DFT results

SnAl7 (space group P4/mmm) by DFT (PBEsol) → calculated energy gap 0.00 eV
WSSe (space group P-3m1) by GW (G0W0 from PBE) → calculated energy gap 1.09 eV; vs measured: WSSe (P3m1): optical gap = 1.89 eV (film, 1 layer, 4 K, reflectance contrast and photoluminescence)
Mg4Zn3O7 (space group Imm2) by DFT (PBE) → calculated energy gap 2.09 eV
GaAlN2 (space group R3m) by revPBE → calculated energy gap 2.81 eV